Computed values

HSE06 run on ZnGa2SnP4 in I-4, No. 82 finished: calculated band gap E_g = 1.79 eV
HSE06 run on beryllium silicate in I-42d, No. 122 finished: calculated band gap E_g = 8.05 eV [expt.: Be2SiO4 (R-3): band gap = 8.5 eV (single crystal, 300 K, estimate from VUV reflection and luminescence excitation spectra)]
r2SCAN run on CsAuGe2Cl6 in Pa-3, No. 205 finished: calculated band gap E_g = 3.48 eV
HSEsol run on Cd2ZnSe2S in Cmc21, No. 36 finished: calculated band gap E_g = 1.92 eV
DD-RSH-CAM with spin-orbit coupling run on antiferroelectric lead magnesium tungstate finished: calculated band gap E_g = 4.00 eV
r2SCAN+rVV10 run on LiSr2As in R3m, No. 160 finished: calculated band gap E_g = 0.00 eV
HSE06 run on alpha-germanium(IV) nitride finished: calculated band gap E_g = 3.80 eV
r2SCAN+rVV10 run on HfRhBi in F-43m, No. 216 finished: calculated band gap E_g = 0.64 eV
HSE06 run on rock-salt ZnO in Fm-3m finished: calculated band gap E_g = 2.74 eV [expt.: ZnO (phase not stated): band gap = 3.2 eV (near room temperature)]
HSE06 run on Ba3Sc2IrO9 in P-3m1, No. 164 finished: calculated band gap E_g = 1.08 eV
r2SCAN run on reidite (ZrSiO4) in I41/a finished: calculated band gap E_g = 4.76 eV [expt.: ZrSiO4 (phase not stated): band gap = 6.5 eV (approximate)]
r2SCAN run on AlCr(BO3)2 in R-3 finished: calculated band gap E_g = 3.17 eV